Calculated properties

PET-MAD-S 1.6 (machine-learned potential) gives phenacite-type Ge3N4 (under biaxial strain of +1.5% in the (0001) plane) a strain energy per atom of 6.991 meV/atom and a mean in-plane stress (negative in compression) of 5.960 GPa.

r²SCAN+rVV10 gives Ba5Cl2Br8 (P4/n) (remark: doubtful) a hole effective mass (harmonic mean over directions) of 1.804 m_0.

PBEsol gives BaSr2Hf3O9 (P-3m1) (remark: without LO-TO splitting) an ω_max(Γ) of 826 1/cm.

PBE+D3 predicts that Cd4Sn3Pb (I-42m) (fixed In4Sn3Pb cell) has an average DOS within approximately ±0.2 eV of the Fermi level of 0.597 states/eV per atom.

MACE-MPA-0 (machine-learned potential) gives NbVN2 (Pmma) an energy relative to the P-6m2 ordering of 38.10 meV/atom.

PBEsol gives a 2D sheet of SnSSe a theoretical minimum direct band gap of 0.844 eV.

r2SCAN gives Hf4ZrN5 (I4/mmm) (+2% biaxial strain in (001), no Poisson relaxation) a mean nearest-neighbour (NN) spacing of 2.256 Å, a d_min(Hf–first shell) of 2.238 Å and a maximum first-shell bond length around hafnium of 2.307 Å.

PET-MAD-S 1.6 (machine-learned potential) gives Sr3MgPtO6 (R-3c) (uniaxial [1-100] strain of -0.8%) a strain energy per atom of 0.461 meV/atom and an applied uniaxial stress (σ > 0 for tension) of -1.341 GPa.

PBE predicts that RuCoAl2 (Fm-3m) (uniaxial [111] strain of -0.8%) has a unit cell dimension a of 5.861 Å, a calculated density of 7.058 g/cm3, a mean nearest-neighbour (NN) spacing of 2.519 Å, a d_min(Ru–first shell) of 2.525 Å, a maximum first-shell bond length around ruthenium of 2.542 Å and a mean strain normal to the load axis of 0.188 %.

rigid-ion Morse (force field) gives SnO2 (P63/mmc) a cell volume per atom of 29.0 A^3/atom. Measurements on SnO2 (P42/mnm) find a volume of 11.92 Å³/atom (diffraction).

PBEsol gives BaAl2ZrO6 (P4/mmm) a unit cell dimension a of 3.735 Å, a unit cell dimension c of 7.445 Å, a calculated density of 6.052 g/cm3 and a mean nearest-neighbour (NN) spacing of 1.995 Å.

PBE predicts that V2NbMo2C5 (I4/mmm) has a calculated density of 7.351 g/cm3, a mean nearest-neighbour (NN) spacing of 2.086 Å, a unit cell dimension a of 3.063 Å, a unit cell dimension c of 21.52 Å and a mean distance between the vanadium site and the 6 closest atoms of 2.133 Å.

PBE gives Ta3CN2 (Amm2) (-1.5% biaxial strain in (001), no Poisson relaxation) a mean nearest-neighbour (NN) spacing of 2.086 Å, a d_min(Ta–first shell) of 2.036 Å and a maximum first-shell bond length around tantalum of 2.170 Å.

TPSS gives Al5Co2MnPtCu (Pm) a magnetization M of 0.20 μ_B/atom.

PBE predicts that RuTaO4 (Cmmm) has a cell volume per atom of 11.4 A^3/atom.

PBEsol gives GdLaPd4 (F-43m) a cell volume per atom of 18.8 A^3/atom.